Computed values

Hg-1223 (HgBa2Ca2Cu3O8), +0.8% uniaxial deformation along [100]
functional: DFT (PBEsol)
mean atomic volume: 14.6 Å^3/atom

3C-SiC (F-43m), -1.5% uniaxial strain along [110]
functional: Vashishta (force field)
mean atomic volume: 10.3 Å^3/atom
experimental value: unstrained SiC (F-43m): volume = 10.35 Å³/atom (diffraction)

W2MoO9 (No. 65), (100) in-plane biaxial strain of -1.5%
functional: DFT (PBEsol)
mean atomic volume: 14.5 Å^3/atom

ordered Sc0.75In0.25N (No. 65), (001) in-plane biaxial strain of -2.4%
functional: PET-OMat-S (machine-learned potential)
mean atomic volume: 11.5 Å^3/atom

ZrNbMo2N4 (No. 10), (001) in-plane biaxial strain of -1.5%
functional: PET-OMat-S (machine-learned potential)
mean atomic volume: 10.6 Å^3/atom

aluminum antimonide (No. 205)
functional: TPSS
mean atomic volume: 27.0 Å^3/atom
experimental value: AlSb (F-43m): volume = 28.86 Å³/atom (diffraction)

Sr2MnS4 (No. 139)
functional: DFT (PBEsol)
mean atomic volume: 21.7 Å^3/atom

ordered Si0.5Sn0.5 (No. 38)
functional: GFN1-xTB (tight binding)
remark: doubtful: it relaxed to a cell whose proportions differ from the given one's by over 8%
mean atomic volume: 18.9 Å^3/atom